Computed values

CuAu-ordered InGaSb₂ [P4̄m2, No. 115] was studied in PET-OMAD-S+D3(BJ) (machine-learned potential), where its B_0 equals 50 GPa. Within DFT (LDA), rock-salt SnSe [Fm-3m] is found to have a B_0 of 60 GPa. Experimentally, SnSe (Pnma) has a bulk modulus of 31 GPa (isothermal).